DFT results

According to HISS, CuSiSO2 [Pmc21, No. 26] (at p = 4 GPa) has a largest spin moment on one atom of 0.566 μB. According to WC, K2FeGeTe4 [I-42m, No. 121] (-1% [001] uniaxial strain) has a largest spin moment on one atom of 3.139 μB. At the HSE06 level, Li2CrOF5 [Cm, No. 8] shows a largest spin moment on one atom of 1.038 μB. According to r2SCAN, BaCoSiO6 [P312] (on the lattice of BaIrSiO6) has a largest spin moment on one atom of 1.718 μB. According to LC-ωPBE, Sr2CoZnO2Se2 [P3m1] (-0.5% uniaxial strain along [11-20]) (remark: not the ground state) has a largest spin moment on one atom of 2.571 μB. At the HSE06 level, pyrochlore Lu2V2O7 [Fd-3m, No. 227] (-2.4% [110] uniaxial strain) shows a largest spin moment on one atom of 0.874 μB, an energy relative to the unstrained cell of 5.427 meV/atom and a uniaxial stress, positive in tension of -6.717 GPa. When unstrained Lu2V2O7 (Fd-3m) is measured, the ordered moment is 0.95 μB (powder, for V, 5 K, SQUID saturation moment per V). At the mBEEF level, ZrVI6 [P-31m] (at 4 GPa) (remark: not the ground state) shows a largest spin moment on one atom of 2.542 μB. At the PBEsol+SOC level, MnTe [Cmc21] shows a largest spin moment on one atom of 4.024 μB and a largest orbital moment on one atom, in size of 0.036 μB. When MnTe (NiAs type, P63/mmc) is measured, the ordered moment is 5 μB (for Mn). According to mTASK, VBrCl [P3m1, No. 156] (remark: not the ground state) has a largest spin moment on one atom of 2.826 μB. At the r2SCAN+SOC level, NiPSe3 [C2/m] (+3.6% biaxial strain in the (001) plane) (remark: not the ground state) shows a largest spin moment on one atom of 1.364 μB and a largest orbital moment on one atom, in size of 0.072 μB. At the r2SCAN level, Ba2V3O9 [P21] (+1% biaxial strain in the (001) plane) shows a largest spin moment on one atom of 0.769 μB, an energy relative to the unstrained cell of 1.086 meV/atom and a mean in-plane stress, positive in tension of 1.140 GPa. At the r2SCAN level, Na2InRhCl6 [R3] shows a largest spin moment on one atom of 1.683 μB. According to HSE06, Sr6AlFeO2 [Fm-3m, No. 225] (uniaxial [111] strain of -1.5%, laterally clamped) (remark: doubtful: the run may have ended in a false, metastable or unconverged electronic or spin state) has a largest spin moment on one atom of 3.422 μB. At the HSE06 level, MgLa2FeO6 [R-3] shows a largest spin moment on one atom of 1.868 μB. At the PBEsol+U+SOC level, EuSb2O4I [P4/mmm, No. 123] shows a largest spin moment on one atom of 5.900 μB and a largest orbital moment on one atom, in size of 1.288 μB. According to PBEsol+SOC, BeMn2O3 [Imm2, No. 44] (remark: not the ground state) has a largest spin moment on one atom of 4.359 μB and a largest orbital moment on one atom, in size of 0.001 μB.